- Ge₄P₅N₃ [R3, No. 146]: r2SCAN volume 14.1 Å³ per atom
- C8H20Cu2I2N4S4 [P-1], +1.5% biaxial strain in the (010) plane: r²SCAN+D3(BJ) volume 12.3 Å³ per atom [expt.: unstrained C8H20Cu2I2N4S4 (P-1): volume 12.75 Å³/atom (296 K, diffraction)]
- Rb₂VSeCl₅ [I4mm, No. 107]: vdW-DF3-opt1 volume 25.6 Å³ per atom
- Hf2InC MAX phase [P63/mmc]: PBEsol volume 17.2 Å³ per atom
- Ta₁₂CoRh₃ [Fm3̄, No. 202]: r2SCAN volume 16.8 Å³ per atom
- Pb5SnSe6 [P-3m1], +3% uniaxial strain along [0001]: SG4 volume 28.0 Å³ per atom
- ZrP₂O₆H₂ [P3̄m1, No. 164], +1.6% biaxial strain in the (0001) plane: r²SCAN+D3(BJ) volume 12.4 Å³ per atom [expt.: unstrained ZrP2O6H2 (P-3m1): volume 12.89 Å³/atom (diffraction)]
- Y₂IrCu₃ [R3̄m, No. 166]: PBEsol volume 16.4 Å³ per atom